Calculated properties

Crystal & Space group & System & expt. & Method & Result \\
\hline
C$_5$H$_{10}$F$_6$N$_2$O$_4$Se$_2$ & P2$_1$/c, monoclinic & - & - & SevenNet-0+D3(BJ) (machine-learned potential) & minimum optical phonon frequency ω$_{min}$ at the Γ point (imaginary modes negative) 10.15 cm^-1 \\
Hf3Zr2TiAg6 & Cmm2 & - & - & r2SCAN meta-GGA & N(E) within ~0.4 eV of E$_F$ 0.518 states/eV per atom \\
SrNbO3 & P63mc & at 15 GPa & - & r2SCAN meta-GGA & cell length a 5.484 Å; unit cell dimension c 4.857 Å; mass per unit volume 6.001 g/cc; ⟨d$_{NN}$⟩ 2.144 Å; avg. NN distance at the Nb site (6 neighbors) 2.030 Å \\
V2MoGe6 & C222 & - & - & vdW-DF2 & V/N 16.6 A^3/atom \\
HfCuGa2 & Cmcm & at 4 GPa & - & r2SCAN meta-GGA & cell length a 3.947 Å; b 9.774 Å; unit cell dimension c 6.301 Å; mass per unit volume 10.42 g/cc; ⟨d$_{NN}$⟩ 2.559 Å; shortest center-to-vertex distance in the Ga coordination polyhedron 2.484 Å \\
wurtzite HgS & P63mc & - & HgS (α (cinnabar, hexagonal), P3121): band gap = 2.0 eV & rev-vdW-DF2 & calculated bandgap energy 0.00 eV \\
Mg$_3$Se$_4$Ta & Cmmm, orthorhombic & - & - & DFT (PBEsol) & V/N 19.5 A^3/atom \\
Hf2OsIn & P4/mmm & on the lattice of Hf2FeIn & - & SCAN & N(E) within ~0.2 eV of E$_F$ 0.704 states/eV per atom \\
AlIr$_6$Zr & P4/mmm, tetragonal & ε_[001] = -2%, uniaxial & - & HSE06 hybrid DFT & calculated bandgap energy 0.00 eV \\
MgHgZnS3 & Imm2 & - & - & DFT-LDA & V/N 21.9 A^3/atom \\
Ca8Pd6CuAg & Fmm2 & -1.5% biaxial strain in the (100) plane & - & DFT (PBEsol) & V/N 22.7 A^3/atom \\
C$_3$SiTaV$_5$ & P3m1, trigonal & - & - & r2SCAN meta-GGA & enthalpy of formation -0.30 eV per atom \\
Sc4Ag2AuAl & R-3m & - & - & vdW-DF3-opt2 & enthalpy of formation -0.50 eV per atom \\
Ti & Pm-3n, cubic & - & Ti (P63/mmc): volume = 17.66 Å³/atom (diffraction) & SCAN+rVV10 & V/N 17.4 A^3/atom \\
O$_4$Sc$_5$Se & R-3m, rhombohedral & - & - & MACE-MPA-0 (machine-learned potential) & enthalpy of formation -2.67 eV per atom \\
O$_2$S & Aea2, orthorhombic & ε_[010] = -1%, uniaxial & O2S (Aea2): refractive index = 1.48 (film, at 670 nm, 85 K, two-angle laser interferometry) & G0W0+BSE & ground-state direct-exciton binding energy 4.099 eV; lowest optically allowed excitonic transition energy 3.531 eV; refractive index at 589 nm including excitonic effects 1.519 \\
BiCs$_3$CuRb$_2$Sb & R3m, rhombohedral & - & - & PBEsol+D3(BJ) & calculated E$_g$ (direct) 0.835 eV \\
Ag2CdGeSe3Te & Cm & -0.5% uniaxial strain along [100] & - & MACE-MPA-0+D3(BJ) (machine-learned potential) & V/N 27.4 A^3/atom \\
Al$_4$CuO$_8$Zn & F-43m, cubic & - & - & PBEsol+DMFT & max. long-lived d moment (PM state) 0.947 Bohr magnetons; largest instantaneous d-shell moment m$_{inst}$ 0.975 Bohr magnetons \\
ordered Sr$_{0.5}$Ca$_{0.5}$CuAs & P-3m1, trigonal & - & - & DFT (PBEsol) & V/N 20.4 A^3/atom \\
MgPbS$_2$ & P3m1, trigonal & at 8 gigapascals & - & PET-MAD-S 1.6 (machine-learned potential) & V/N 24.3 A^3/atom \\
NSe & P2$_1$/c, monoclinic & - & - & AK13 & conduction-band effective mass 1.00 mₑ \\
body-centered cubic Ge & Im-3m, cubic & - & - & SCAN & N(E) within ~0.2 eV of E$_F$ 0.472 states/eV per atom; mean Fermi velocity ⟨v$_F$⟩ 16.53 10⁵ m/s \\
BGaO$_4$Sn & Pnma, orthorhombic & - & - & HSE06 hybrid DFT & calculated E$_g$ (direct) 4.025 eV \\